First-principles data

Compound & Symmetry & lab value & Theory & Result \\
\hline
Mg2FeTa2O8 & C2/c & - & HSE & calculated lowest direct bandgap 3.25 eV; calculated band gap with SOC 3.16 eV \\
Ce(SeO3)2 & P21/c, #14 & - & HSE & calculated lowest direct bandgap 2.63 eV; calculated band gap with SOC 2.51 eV; calculated smallest same-k valence-to-conduction gap with SOC 2.51 eV \\
NaPuMoO4(SeO4) & I-4 & - & HSE & calculated lowest direct bandgap 2.67 eV \\
InMoF6 & R-3 & - & HSE & calculated lowest direct bandgap 3.48 eV \\
Cs2S2O8 & P21/c, #14 & - & r²SCAN & calculated lowest direct bandgap 4.58 eV \\
Ba3ScP3 & P21/c, #14 & - & r²SCAN+rVV10 & calculated lowest direct bandgap 1.63 eV \\
RbBa2AcF8 & I-4m2 & - & HSE & calculated lowest direct bandgap 8.69 eV; calculated band gap with SOC 8.48 eV; calculated smallest same-k valence-to-conduction gap with SOC 8.53 eV \\
Na2LiAlSb2 & Ibam, #72 & - & r²SCAN+rVV10 & calculated lowest direct bandgap 1.15 eV; calculated band gap with SOC 0.72 eV \\
C11H9F2N5OS & P-1, #2 & - & r²SCAN+rVV10 & calculated lowest direct bandgap 1.83 eV \\
Cs2Rb3NpO6 & C2/m, #12 & - & HSE & calculated lowest direct bandgap 3.25 eV; calculated band gap with SOC 2.90 eV; calculated smallest same-k valence-to-conduction gap with SOC 2.92 eV \\
MgAgSb & I-4c2 & band gap = 0.16 eV (estimate from experiment) & HSE & calculated lowest direct bandgap 0.75 eV; calculated band gap with SOC 0.28 eV; calculated smallest same-k valence-to-conduction gap with SOC 0.63 eV \\
Cs2OsBr5Cl & I4mm, #107 & - & HSE & calculated lowest direct bandgap 1.48 eV \\
Rb2Li2SiO4 & P-1, #2 & - & GW (G₀W₀@r²SCAN) & calculated lowest direct bandgap 7.32 eV; quasiparticle residue at the top of the valence band 0.80; spectral weight of the quasiparticle peak at the CBM 0.87; calculated band gap with SOC 7.22 eV; calculated smallest same-k valence-to-conduction gap with SOC 7.32 eV \\
Cs2CaIBr3 & Immm, #71 & - & r²SCAN+rVV10 & calculated lowest direct bandgap 4.80 eV; calculated band gap with SOC 4.53 eV \\
Rb3Na2PbF9 & P-3m1 & - & r²SCAN & calculated lowest direct bandgap 2.06 eV; calculated band gap with SOC 2.07 eV \\
YPSe4 & P-1 & - & HSE & calculated lowest direct bandgap 2.06 eV; calculated band gap with SOC 1.98 eV \\
Cm5Nb2O12 & C2/m & - & HSE & calculated lowest direct bandgap 1.81 eV \\
Li4Fe2O5 & Cmmm & - & HSE & calculated lowest direct bandgap 3.50 eV \\
W3MoSe4S4 & P-6m2 & - & GW (G₀W₀@r²SCAN) & calculated lowest direct bandgap 1.34 eV; quasiparticle residue at the top of the valence band 0.76; spectral weight of the quasiparticle peak at the CBM 0.76; calculated band gap with SOC 1.09 eV; calculated smallest same-k valence-to-conduction gap with SOC 1.09 eV \\
CsTl2Bi2Cl9 & P-3m1 & - & HSE & calculated lowest direct bandgap 3.78 eV; calculated band gap with SOC 2.53 eV; calculated smallest same-k valence-to-conduction gap with SOC 2.72 eV \\
AgMg3(CO3)4 & C2 & - & HSE & calculated lowest direct bandgap 1.49 eV \\
C10H16B2Cl6P2 & Cmc21, #36 & - & HSE & calculated lowest direct bandgap 5.16 eV; calculated band gap with SOC 5.16 eV \\
SnO & I4/m & SnO (P4/nmm): smallest direct gap = 2.5 eV, band gap = 0.7 eV & HSE & calculated lowest direct bandgap 1.86 eV; calculated band gap with SOC 1.61 eV; calculated smallest same-k valence-to-conduction gap with SOC 1.85 eV \\
CsLaTe4 & P4/nbm, #125 & - & r²SCAN+rVV10 & calculated lowest direct bandgap 1.43 eV; calculated band gap with SOC 0.66 eV \\
NaBaPaO4 & Imma, #74 & - & HSE & calculated lowest direct bandgap 5.00 eV; calculated band gap with SOC 4.68 eV; calculated smallest same-k valence-to-conduction gap with SOC 4.75 eV \\
Zr2IBr5 & Amm2 & - & HSE & calculated lowest direct bandgap 1.00 eV; calculated band gap with SOC 0.84 eV; calculated smallest same-k valence-to-conduction gap with SOC 0.99 eV \\
SrCo4In2Ge4 & I-42m, #121 & - & HSE & calculated lowest direct bandgap 0.66 eV; calculated band gap with SOC 0.44 eV \\
P4O6S4 & I-4c2, #120 & - & HSE & calculated lowest direct bandgap 5.19 eV; calculated band gap with SOC 5.19 eV \\
La3Al5O12 & Ia-3d & - & HSE & calculated lowest direct bandgap 5.20 eV; calculated band gap with SOC 5.20 eV \\
PuOBr & P4/nmm, #129 & - & r²SCAN+U & calculated lowest direct bandgap 1.26 eV; calculated band gap with SOC 1.11 eV \\
C12H10CoN4O6V2 & P-1, #2 & - & HSE & calculated lowest direct bandgap 3.10 eV \\
Ba3Mn2NbO9 & C2/m, #12 & - & HSE & calculated lowest direct bandgap 1.76 eV \\